We ran an optimally tuned hybrid with spin-orbit coupling on MgIn$_{2}$Se$_{4}$ (I$\bar{4}$, no. 82) and found that its calculated band gap is 2.7 eV.
When Na$_{4}$AsI (I4$_{1}$/amd, no. 141) is calculated with r²SCAN, the calculated band gap is 1.1 eV.
When BaBiF6 (R-3) is calculated with HSE06, the calculated band gap is 1.4 eV.
When Na$_{2}$PbCl$_{4}$ (P4/mmm, no. 123) is calculated with r2SCAN+rVV10, the calculated band gap is 2.0 eV.
We ran HSE06 on Li$_{2}$SnN$_{2}$ (P$\bar{3}$m1, no. 164) and found that its calculated band gap is 3.2 eV.
We ran r²SCAN on TiW$_{4}$C$_{5}$ (R3m, no. 160) and found that its calculated band gap is 0.0 eV.
When K$_{2}$IrTlH$_{6}$ (Fm$\bar{3}$m, no. 225) (start: HSE06) is calculated with GW (G0W0 from HSE06), the calculated band gap is 3.6 eV.
We ran HSE06 on Cd$_{2}$As$_{3}$I (C2/c, no. 15) and found that its calculated band gap is 1.4 eV.
When Ga2(NH2)F5 (C2) is calculated with r2SCAN+rVV10, the calculated band gap is 4.7 eV.
We ran DD-r2SCANH with spin-orbit coupling on chalcopyrite CuGaSe$_{2}$ (I$\bar{4}$2d, no. 122) and found that its calculated band gap is 1.2 eV. Experiment gives CuGaSe2 (I-42d) a band gap of 1.7 eV (chalcopyrite, direct).
When SrLu$_{2}$ZnO$_{5}$ (Immm, no. 71) is calculated with HSEsol, the calculated band gap is 4.1 eV.
We ran r²SCAN on NpF$_{4}$ (I422, no. 97) and found that its calculated band gap is 1.4 eV.
When Fe$_{3}$O$_{4}$ (Imma, no. 74) is calculated with r2SCAN+rVV10, the calculated band gap is 0.0 eV.
We ran HSE06+D3 on PtSBr (C2/m, no. 12) and found that its calculated band gap is 2.0 eV.
When K$_{2}$Nb$_{5}$O$_{9}$ (P4/mmm, no. 123) is calculated with r²SCAN, the calculated band gap is 0.0 eV.
We ran HSE06 on delafossite CuRhO$_{2}$ and found that its calculated band gap is 2.3 eV. When it is measured, the optical gap is 1.9 eV (roughly, at an unstated temperature, by diffuse reflectance, on a powder).